First-principles data

Calculations on Mg4Zn3O7 (space group Imm2) (+2% biaxial strain in the (010) plane) with PBE yield a mean electron effective mass of 0.26 m_e. With PBEsol, we obtain for ScGaAl2Sb4 (space group Cm) (remark: doubtful) a mean electron effective mass of 0.31 m_e. Calculations on trigonal Cd2BeS3 (space group P3m1) with LDA (VWN) yield a mean electron effective mass of 0.17 m_e. Calculations on rhombohedral BiAlO3 (space group R3c) (-3% biaxial strain in the (0001) plane) with r2SCAN yield a mean electron effective mass of 0.37 m_e. With PW91, we obtain for tetragonal AlVO4 (space group I-4m2) (remark: doubtful) a mean electron effective mass of 0.42 m_e. Calculations on monoclinic YAl3O6 (space group C2/m) (-2.4% (001) biaxial strain) with PBE yield a mean electron effective mass of 0.40 m_e. Calculations on monoclinic Y2GaAlN4 (space group Cm) with PBE yield a mean electron effective mass of 0.20 m_e. With PBEsol, we obtain for a 2D form of PtS2 a mean electron effective mass of 0.37 m_e. With LAK, we obtain for trigonal InBN2 (space group P3m1) a mean electron effective mass of 0.22 m_e. With PBEsol, we obtain for orthorhombic CsCu2I3 (space group Cmcm) (+2.25% (010) biaxial strain) a mean electron effective mass of 0.25 m_e. Calculations on Ruddlesden-Popper Sr2ZrO4 with BLYP (remark: doubtful) yield a mean electron effective mass of 0.56 m_e. With AM05, we obtain for tetragonal NaAgLu2O4 (space group I-4m2) a mean electron effective mass of 0.30 m_e. Calculations on tetragonal ZrTiO4 (space group P-4m2) (external pressure of 5 GPa) with TPSS (remark: doubtful) yield a mean electron effective mass of 1.04 m_e. Calculations on nitratine (NaNO3) (space group R-3c) (+1% uniaxial strain along [11-20]) with PBE yield a mean electron effective mass of 2.42 m_e. With PBE, we obtain for rhombohedral GeSi7 (space group R3m) a mean electron effective mass of 0.27 m_e. Calculations on orthorhombic Pb3SnTi2O9 (space group Pmm2) with SCAN yield a mean electron effective mass of 0.60 m_e. With PBEsol, we obtain for monoclinic GeSi3O8 (space group C2) (uniaxially strained by -0.8% along [100]) a mean electron effective mass of 0.60 m_e. Calculations on orthorhombic PbSnO2 (space group Cmc2_1) (external pressure of 4.5 GPa) with LDA yield a mean electron effective mass of 0.19 m_e. With r2SCAN, we obtain for tetragonal La2LuAlO6 (space group P4/mmm) a mean electron effective mass of 0.64 m_e. With PBE, we obtain for wurtzite GaN (+2% (0001) biaxial strain) a mean electron effective mass of 0.14 m_e. Measurements on unstrained GaN (P63mc) find an electron mass of 0.22 m_e (300 K, experimental literature value). Calculations on AlB5P6 (space group P-62m) with rVV10 yield a mean electron effective mass of 0.30 m_e. With r2SCAN, we obtain for orthorhombic TiSi2O6 (space group C222) (remark: doubtful) a mean electron effective mass of 3.61 m_e. Calculations on rhombohedral AlB3N4 (space group R3m) (external pressure of 4.5 GPa) with PBE+D3 yield a mean electron effective mass of 0.46 m_e. Calculations on a 2D form of SnGeSb4Te8 with LDA yield a mean electron effective mass of 0.10 m_e. Calculations on Zn3S2Se (space group I-4m2) (-1% biaxial strain in the (001) plane) with r2SCAN yield a mean electron effective mass of 0.17 m_e. With LDA, we obtain for a sheet of Bi2S3 (+3% uniaxial strain along a shortest lattice vector) a mean electron effective mass of 0.14 m_e. With LAK, we obtain for HfO2 (space group Pca21) (+1.5% shear strain between [100] and [010]) a mean electron effective mass of 2.03 m_e. With PBEsol, we obtain for TiO2 (space group P6422) (-2% biaxial strain in the (0001) plane) a mean electron effective mass of 1.16 m_e. When unstrained TiO2 (anatase, I41/amd) is measured, the electron mass is 1 m_e (approximate). With PBEsol, we obtain for a 2D form of InS (+1.5% in-plane uniaxial strain perpendicular to the shortest lattice vector, other dimensions fixed) a mean electron effective mass of 0.23 m_e. Calculations on orthorhombic Al3B5N8 (space group Pmm2) (external pressure of 1.5 GPa) with rev-vdW-DF2 yield a mean electron effective mass of 0.75 m_e. With PBE, we obtain for YIn3O6 (space group R3) a mean electron effective mass of 0.26 m_e. Calculations on tetragonal NaScTi2O6 (space group P4/mmm) with r2SCAN+rVV10 (remark: doubtful) yield a mean electron effective mass of 0.61 m_e.